Simulation summary

rhombohedral perovskite NbKO<sub>3</sub> was studied in r²SCAN+rVV10 (remark: no self-trapped carrier was found), where its E<sub>ST</sub> (electron) equals 0.00 eV.
Measurements on ZnBaO2 (P3121) find a volume of 17.00 Å³/atom (diffraction). Within r²SCAN, ZnBaO<sub>2</sub> (P3<sub>1</sub>21) is found to have a V/N of 16.8 Å³/atom.
Within DD-RSH-CAM with spin-orbit coupling, W<sub>3</sub>TeS<sub>5</sub> (P321) is found to have a calculated excess of the smallest direct bandgap over the fundamental bandgap at the DD-RSH-CAM level of 0.00 eV.
Within HSE06, Mg<sub>4</sub>Cs<sub>2</sub>SiF<sub>14</sub> (C2/m) is found to have a calculated minimum direct band gap of 9.26 eV.
CsB<sub>2</sub>C<sub>4</sub>N (Amm2) was studied in r²SCAN+rVV10, where its calculated minimum direct band gap equals 0.27 eV.
The (210) surface of Ba2As7I (P213) was studied in r²SCAN, where its surface energy γ equals 0.29 J m⁻².
InNHBr (Pmn2<sub>1</sub>) was studied in HSE06+D3, where its V/N equals 15.7 Å³/atom.
Cr<sub>2</sub>GeO<sub>5</sub> (C2/c) was studied in r²SCAN, where its site magnetic moment (max.) equals 2.28 μ_B, its saturation magnetization equals 0.00 T and its lowest energy among non-FM spin configurations, referenced to FM equals -64 meV per magnetic atom.
Within r²SCAN, Rh<sub>2</sub>PdCsTe<sub>6</sub> (P-31m) is found to have a ρ of 6.76 g/cm^3, a decomposition energy ΔE<sub>d</sub> (compound minus competing phases) of 54 meV/atom, a cohesive energy of the solid of 3.47 eV atom⁻¹ and a D(E<sub>F</sub>) of 0.39 per eV per atom.
TaTiS (P4/nmm) was studied in r²SCAN, where its compression modulus equals 65 GPa.
Within a fit to the RPA's screening (on r²SCAN's bands), SnSr<sub>3</sub>Se<sub>3</sub>S (R3m) is found to have a reciprocal screening length of 1.17 Å⁻¹.
AlCu<sub>2</sub>Li (Fm-3m) was studied in r²SCAN, where its V/N equals 12.4 Å³/atom.
NiLu (Pnma) was studied in r²SCAN, where its compression modulus equals 96 GPa.
Within r²SCAN, AlPd<sub>2</sub>Li (Fm-3m) is found to have a ρ of 7.66 g/cm^3, a decomposition energy ΔE<sub>d</sub> (compound minus competing phases) of -40 meV/atom, a cohesive energy of the solid of 4.15 eV atom⁻¹ and a D(E<sub>F</sub>) of 0.42 per eV per atom.
In<sub>2</sub>Ta<sub>2</sub>C (P6<sub>3</sub>/mmc) was studied in r²SCAN, where its V/N equals 17.5 Å³/atom.
ThP<sub>2</sub>O<sub>7</sub> (P2<sub>1</sub>) was studied in r²SCAN, where its modulus of elasticity in shear equals 19 GPa and its Young modulus equals 50 GPa.
Within r²SCAN+rVV10, MoTe<sub>2</sub>OF<sub>5</sub> (P-1) is found to have a compression modulus of 17 GPa.
Within r²SCAN+rVV10, SnMgN<sub>2</sub> (R-3m) is found to have a net magnetic moment μ of 0.00 μ_B/atom.
Within r²SCAN, BeGeN<sub>2</sub> (110) (Pna2<sub>1</sub>) (remark: may be polar) is found to have a surface energy γ of 2.24 J m⁻².
Os<sub>3</sub>Ru<sub>3</sub>W<sub>2</sub> (0001) (P-3m1) (slab: large) was studied in RPBE, where its N adsorption energy (RPBE) equals -1.06 eV, its O adsorption energy (RPBE) equals -0.76 eV and its RPBE adsorption energy of N relative to that of O equals -0.30 eV.
Within a search for surface states (r²SCAN), Mg5Zn2O7 (R-3m) is found to have a calculated energy range of the band gap covered by surface states of 0.45 eV, a calculated energy by which filled surface states extend into the bandgap of 0.08 eV and a calculated intrusion of empty surface bands into the bulk gap of 0.37 eV.
Within r²SCAN+rVV10, the (001) surface of LiLa3SnTe3 (P21/m) is found to have an IP of 3.94 eV.
Zr<sub>2</sub>O<sub>2</sub>Te (10-10) (P-3m1) was studied in r²SCAN, where its surface energy γ equals 0.72 J m⁻².
Zn<sub>24</sub>Cd<sub>8</sub>OTe<sub>31</sub> (R3m) was studied in r²SCAN, where its net magnetic moment μ equals 0.00 μ_B/atom.